Calculated properties

When Sb₃S₄I (P2₁/m) (without spin polarization) is calculated with r2SCAN+rVV10, the ΔHf is -0.33 eV atom⁻¹.
When Ti2Cu (I4/mmm) is calculated with r²SCAN, the ρ_calc is 5.80 g/cm3, the atomization energy per atom is 4.54 eV atom⁻¹ and the DOS at EF is 0.45 per eV per atom.
We ran PBEsol+DMFT at 600 K with a fixed double counting, paramagnetic on LaCoGe (P4/nmm) (double counting: fixed, kelvin: 600) and found that its energy gap from paramagnetic DMFT is 0.0 eV, its DMFT mass renormalization is 2.1, its DMFT electronic specific heat coefficient per formula unit is 20.3 mJ/(mol K²), its maximum persistent local moment μ_loc (one Cartesian component, paramagnetic DMFT) is 0.6 μB and its max. local √⟨m_z²⟩ (DMFT) is 1.53 μB.
We ran r2SCAN+rVV10 on Cs₂CoFeS₄ (Imm2) and found that its atomic volume is 27.9 Å³/atom.
We ran r²SCAN on Sr₂NiCoO₆ (C2/m) and found that its calculated minimum vertical gap between the valence and conduction bands is 0.26 eV.
When BaIrBiF (P4/nmm) is calculated with r²SCAN, the ΔHf is -1.72 eV atom⁻¹.
We ran GGA-PBE on Eu₇O₅(OH)₄ (R3̄m) and found that its calculated band gap Eg is 0.00 eV.
As measured, ZnS (zincblende, F-43m) has a band gap of 3.8 eV (direct). When 15R-ZnS (R3m) is calculated with HSE, the calculated minimum vertical gap between the valence and conduction bands is 3.46 eV.
When CsNaCdTe₂ (I4̄m2) is calculated with HSEsol, the calculated band gap Eg is 1.94 eV.
We ran r2SCAN+U on TlCoF₄ (P4/mmm) and found that its ΔHf is -2.12 eV atom⁻¹.
When C₂H₂N₃Cl (Cmc2₁) is calculated with r2SCAN+D4, the atomic volume is 13.3 Å³/atom.
When UNi₂Si₂ (I4/mmm) is calculated with r²SCAN, the magnetic moment per atom is 0.00 Bohr magnetons per atom.
We ran GGA-PBE on Zr3N4 (P21/m) and found that its magnetic moment per atom is 0.00 Bohr magnetons per atom.
We ran r²SCAN on V4Mn3Cu (Im-3m) and found that its calculated band gap Eg is 0.00 eV.
When Rb₂BeO₂ (Ibam) is calculated with r²SCAN, the magnetic moment per atom is 0.00 Bohr magnetons per atom.
We ran r²SCAN on BaSrHf₂O₆ (Imm2) and found that its ρ_calc is 7.95 g/cm3, its energy relative to competing phases is 13 meV per atom and its atomization energy per atom is 7.00 eV atom⁻¹.
We ran r²SCAN on Cs₄Ba₃Mg₁₀P₁₀ (I4/mmm) and found that its ΔHf is -0.95 eV atom⁻¹.
In the lab, TlCl (Pm-3m) shows a volume of 29.68 Å³/atom (diffraction). We ran HSE06+D3 on thallium chloride (Cmcm) and found that its atomic volume is 29.7 Å³/atom.
When LuCu₃BeS₄ (Pc) is calculated with HSE, the magnetic moment per atom is 0.00 Bohr magnetons per atom.
We ran DD-r2SCANH with spin-orbit coupling on BaBeF4 (I41/a) and found that its smallest vertical gap relative to the band gap Eg, both from DD-r2SCANH is 0.09 eV.
We ran r2SCAN+rVV10 on Rb₃Cu₄Br₁₂ (Im3̄m) and found that its compression modulus is 39 GPa.
We ran r²SCAN on teepleite (Na₂[B(OH)₄]Cl) and found that its electronic contribution to the dielectric constant from r2SCAN is 2.34.
When Cu₂SnCl₆ (R3̄) is calculated with HSE, the calculated band gap Eg is 2.31 eV.
Measurements on Sb (amorphous, IV explosive) find a formation enthalpy of 2.54 kcal/mol, or 0.11 eV/atom (298 K). We ran GGA-PBE on antimony (P6/mmm) and found that its ΔHf is 0.25 eV atom⁻¹.